When TiNb2SbTe6 [Fmm2] is calculated with r2SCAN+rVV10, the volume is 23.9 Å³ per atom.
We ran r2SCAN on the (100) surface of ScCuGe [F-43m] and found that its work function is 3.71 eV.
We ran G0W0 with spin-orbit coupling on ordered Sr2Ge0.5Si0.5B2O7 [P1] and found that its calculated band gap is 7.38 eV.
When the (212) surface of CoZnIn2 [P42/mnm] (no spin) is calculated with r2SCAN, the surface energy is 1.15 J/m².
When the (3-10) surface of Y4CoSc3W4O24 [P1] (no spin) is calculated with r2SCAN+rVV10, the surface energy is 1.27 J/m².
When BaNb2O6 [R3m] is calculated with G0W0 with spin-orbit coupling, the calculated band gap is 3.66 eV. When BaNb2O6 (C2221) is measured, the band gap is 3.77 eV (powder, diffuse reflectance).
We ran r2SCAN on Ti2Ag5B2 [P-3m1] and found that its energy of formation is -0.34 eV per atom.
We ran HSE06 on ordered K0.5Na0.5Cu3S2 [P-3m1] and found that its calculated band gap is 1.99 eV.
When Ca2Ge [Fm-3m] is calculated with r2SCAN, the bulk modulus is 38 GPa.
When BaZnMoF7 [P21/c] is calculated with r2SCAN+U, the density is 5.16 g/cm³ and the energy above competing phases is -6 meV/atom.
We ran r2SCAN on Ti4B4CN [R-3m] and found that its phonon-limited resistivity at 300 K along the best direction in r2SCAN is 13.94 μΩ cm, its ratio of the highest to the lowest resistivity by direction in r2SCAN is 1.51, its phonon-limited resistivity at 77 K by Ziman's formula in r2SCAN is 0.81 μΩ cm, its rise of the phonon-limited resistivity with temperature at 300 K in r2SCAN is 0.495 % per K, its Drude lifetime of the electrons at 300 K is 13.3 fs and its plasma energy in r2SCAN is 4.53 eV.
We ran r2SCAN on GaGeCN [R3m] and found that its energy of formation is -0.11 eV per atom.
When TaVO5 [Pnma] is calculated with r2SCAN, the lowest optical vibration is -13 cm⁻¹.
When MoO(OH) [I4/m] is calculated with r2SCAN+U, the shear modulus is 19 GPa and the Young's modulus is 51 GPa.
We ran the bands' velocities (r2SCAN, with PBEsol's spin-orbit correction) on TaW3 [Immm] and found that its plasma energy in r2SCAN, with any correction for spin-orbit coupling is 6.14 eV.
When Be2BO2(BO3) [Ima2] is calculated with r2SCAN, the volume is 8.4 Å³ per atom.